Calculated properties

chalcostibite copper antimony disulphide, uniaxial strain ε = +1.2% along [100] by HSE06 (remark: without LO-TO splitting) -> ω_max(Γ) 347 cm^-1 [experiment: CuSbS2 (chalcostibite, Pnma): highest zone-centre phonon 335 cm⁻¹ (film, Raman)]
Co4IrHf (#216) by vdW-DF-cx -> total magnetic moment per atom 0.98 μ_B/atom
MgCa2N2 (#12), +1% equibiaxial strain in (001), other strain components zero by HSE06 -> calculated band gap 1.14 eV
Mg2AsPS6 (#146) by r2SCAN+D3(BJ) -> hole effective mass (harmonic mean over directions) 1.082 m0, G_H 20.77 GPa, polycrystalline Young's modulus (Hill) 51.07 GPa, elastic constant C11 112.7 GPa, elastic constant C12 26.78 GPa
Pb3HgSe4 (P4/mmm) by PBEsol (remark: without LO-TO splitting) -> ω_max(Γ) 153 cm^-1
TaSiGe (#153) by PET-OMat-S (machine-learned potential) -> formation energy -0.32 eV per atom
CdSc4C2S (P-6m2) by PET-OMat-S (machine-learned potential) -> G_H 44.56 GPa, polycrystalline Young's modulus (Hill) 112.3 GPa, elastic constant C11 182.1 GPa, elastic constant C12 48.98 GPa, elastic constant C13 30.30 GPa, elastic constant C33 131.8 GPa
AgCs3Te (#176), uniaxial strain ε = -1% along [0001] by PBEsol -> energy relative to the unstrained structure 0.459 meV per atom, longitudinal stress in uniaxial tension (+) or compression (−) -0.283 GPa
lithium azide (LiN3) (#12) by HSE06 -> calculated band gap 5.03 eV
ordered Al0.25In0.25Ga0.5P0.75As0.25 (#8) by MACE-MPA-0 (machine-learned potential) -> average volume per atom 22.9 Å³/atom
SrAgI2Br (C2) by WC -> formation energy -1.31 eV per atom
YSi2 (P6/mmm), +1.6% uniaxial strain along [0001] by optB88-vdW -> average volume per atom 19.5 Å³/atom [experiment: unstrained YSi2 (P6/mmm): volume 17.71 Å³/atom (diffraction)]